Calculated properties

cubic NbOs3 (space group Pm-3m, No. 221) was studied in PET-OMat-S (machine-learned potential), where its cell volume per atom equals 15.3 A^3/atom.
monoclinic C6H4Br2S (space group P21/c, No. 14) (under 0.5 GPa) was studied in rVV10, where its cell volume per atom equals 13.5 A^3/atom. Experiment gives C6H4Br2S (P21/c) at ambient pressure a volume of 14.62 Å³/atom (173 K, diffraction).
monoclinic AgAlSeSO8 (space group C2/m, No. 12) (C2/m atomic arrangement with 100% mixed pairs) was studied in HSE, where its cell volume per atom equals 13.3 A^3/atom.
Within EAM (force field), orthorhombic Ti2Ag3 (space group Cmcm, No. 63) is found to have a cell volume per atom of 17.6 A^3/atom.
Within GGA-PBEsol, tetragonal Ca2TaPt4Si3 (space group P-4m2, No. 115) is found to have a cell volume per atom of 17.7 A^3/atom.
cubic MgCo6GaC2 (space group Fm-3m, No. 225) (FM spin arrangement) was studied in GGA-PBEsol, where its cell volume per atom equals 10.2 A^3/atom.
Within PET-OMat-S (machine-learned potential), orthorhombic Ta3Co (space group Cmcm, No. 63) is found to have a cell volume per atom of 16.3 A^3/atom.
tetragonal FrRb2SbTe4 (space group I-42m, No. 121) was studied in r²SCAN, where its cell volume per atom equals 46.4 A^3/atom.
Within GGA-PBEsol, monoclinic Na2Al2As3 (space group P21/c, No. 14) is found to have a cell volume per atom of 22.4 A^3/atom. In the lab, it shows a volume of 22.70 Å³/atom (diffraction).
Within WC, beta-CuCNS (space group R3m, No. 160) (-1% (10-10) biaxial strain) is found to have a cell volume per atom of 16.9 A^3/atom. As measured, unstrained CuCNS (Pbca) has a volume of 16.53 Å³/atom (diffraction).
Zn3S2Te (space group P63mc) was studied in AM05, where its cell volume per atom equals 22.6 A^3/atom.
Within LDA, hexagonal FeN3O3Br (space group P63mc, No. 186) (under 2 GPa) is found to have a cell volume per atom of 14.4 A^3/atom.
orthorhombic Zn5Ir6Al (space group Immm, No. 71) (+1% [100] uniaxial strain) was studied in HSE, where its cell volume per atom equals 13.6 A^3/atom.
rhombohedral MgMnRu2 (space group R-3m, No. 166) (-1.5% (0001) biaxial strain) was studied in r²SCAN, where its cell volume per atom equals 13.5 A^3/atom.
Within optPBE-vdW, CaAl2As2 (space group P63/mmc) is found to have a cell volume per atom of 23.9 A^3/atom.
Within GGA-PBEsol, orthorhombic TiNi2Si6 (space group Immm, No. 71) is found to have a cell volume per atom of 13.9 A^3/atom.